Task: estimate the Stillinger-Weber (force field) result for Hg₂SSe in P3m1.
Answer: V/N 26.6 A^3/atom

Q: What does LDA give for BeCdO2 in Pmn21?
A: The V/N is 10.0 A^3/atom.

Q: What does SevenNet-0 (machine-learned potential) give for Ti₂TaPd₃Si₂Ge in Pm?
A: The V/N is 15.3 A^3/atom.

Task: estimate the GFN1-xTB (tight binding) result for In3GaN4 in Pm.
Answer: V/N 16.1 A^3/atom

Q: What does GFN1-xTB (tight binding) give for InGaAl₅PAs₆ in Cm?
A: The V/N is 22.4 A^3/atom.

Q: What does PET-OMat-S (machine-learned potential) give for Nb₄V₂C₃N₃ in C2/m?
A: The V/N is 10.6 A^3/atom.

Q: What does PET-OMat-S (machine-learned potential) give for Zn2Cd2SSeTe2 in Pm?
A: The V/N is 28.7 A^3/atom.

Q: What does SevenNet-l3i5 (machine-learned potential) give for BiAs in C2/m?
A: The V/N is 30.3 A^3/atom.

Task: estimate the PBEsol result for calcium difluoride in Fm3̄m.
Answer: V/N 13.3 A^3/atom
When it is measured, the volume is 13.59 Å³/atom (298 K, diffraction).

Q: What does SevenNet-l3i5+D3(BJ) (machine-learned potential) give for Li₄Ta₃NbO₁₂ (lithium tantalum niobium oxide) in R3?
A: The V/N is 10.7 A^3/atom.

Q: What does LDA give for ScAlB₂N₄ in P3m1?
A: The V/N is 8.7 A^3/atom.

Q: What does revTPSS give for Mg₂SO in P4/mmm?
A: The V/N is 14.0 A^3/atom.

Q: What does PET-MAD-S 1.6+D3(BJ) (machine-learned potential) give for In₄P₂AsSb in Pmm2?
A: The V/N is 28.1 A^3/atom.

Q: What does PBE give for GeSiN₂O in Cm?
A: The V/N is 13.2 A^3/atom.

Q: What does LDA give for GeSi₃O₈ in Immm?
A: The V/N is 8.1 A^3/atom.

Task: estimate the PBE result for Ni₂GeSi in Pmc2₁.
Answer: V/N 13.0 A^3/atom